PBEsol run on α-MoSi2 (I4/mmm) finished: bulk modulus K = 220 GPa [observed: bulk modulus 188.7 GPa (tetragonal, 298 K, about 95% dense, 5.966 g/cc)]
LDA run on PbSnC2 (P-4m2) finished: bulk modulus K = 110 GPa
LDA run on In2TeSe (P4/mmm) finished: bulk modulus K = 51 GPa
PET-MAD-S 1.6 (machine-learned potential) run on In4AlP3Sb2 (R3m) finished: bulk modulus K = 56 GPa
r²SCAN run on rock-salt GaP (Fm-3m) finished: bulk modulus K = 103 GPa [observed: GaP (zincblende, F-43m): bulk modulus 88.7 GPa]
PET-MAD-S 1.6 (machine-learned potential) run on Ga4AlN5 (R-3m) finished: bulk modulus K = 251 GPa
PBEsol run on TiSiO4 (Cmmm) finished: bulk modulus K = 257 GPa
PBE run on δ-NbN finished: bulk modulus K = 310 GPa [observed: bulk modulus 319 GPa (on a polycrystal)]
MACE-MPA-0 (machine-learned potential) run on CaPbRu2O6 (P4/mmm) finished: bulk modulus K = 170 GPa
r²SCAN run on Si (C2/m) finished: bulk modulus K = 88 GPa [observed: Si (Fd-3m): bulk modulus 99 GPa (experimental reference value)]
PET-OMAD-S (machine-learned potential) run on Rb2TaNbO6 (Fm-3m) finished: bulk modulus K = 189 GPa
MACE-MPA-0 (machine-learned potential) run on rutile VO2 (P42/mnm) finished: bulk modulus K = 210 GPa [observed: VO2 (monoclinic M1, P21/c): bulk modulus 194 GPa (single crystal, 300 K, single-crystal XRD equation of state)]
PBEsol run on LaBi (Fm-3m), on the lattice of LaSb finished: bulk modulus K = 65 GPa [observed: LaBi (rock salt (B1), Fm-3m): bulk modulus 52 GPa (powder, high-pressure synchrotron XRD)]
PBEsol run on Al2PAs (R3m) finished: bulk modulus K = 79 GPa
rVV10 run on GeS (Fm-3m) finished: bulk modulus K = 62 GPa [observed: GeS (alpha-SnS type, Pnma): bulk modulus 40.7 GPa]
SevenNet-0 (machine-learned potential) run on SnCdF4 (R-3m) finished: bulk modulus K = 85 GPa
SevenNet-0 (machine-learned potential) run on HfZr2TiSe8 (P-4m2) finished: bulk modulus K = 98 GPa
PBE+SOC run on B1 BaO finished: bulk modulus K = 71 GPa [observed: bulk modulus 72 GPa (adiabatic)]
PET-OMat-S (machine-learned potential) run on tetragonal HfO2 finished: bulk modulus K = 177 GPa [observed: HfO2 (PbCl2 type, Pnma): bulk modulus 340 GPa]
MACE-MPA-0 (machine-learned potential) run on TaTiN2 (P-6) finished: bulk modulus K = 273 GPa
PET-OMat-S (machine-learned potential) run on NaCuCl2 (P4/mmm) finished: bulk modulus K = 38 GPa
PET-OMAD-S (machine-learned potential) run on PtPdIn2 (C2/m) finished: bulk modulus K = 128 GPa
PET-MAD-S 1.6 (machine-learned potential) run on HfZr6CN6 (Cm) finished: bulk modulus K = 208 GPa
PBE+D3(BJ) run on In2SeS (P-6m2) finished: bulk modulus K = 30 GPa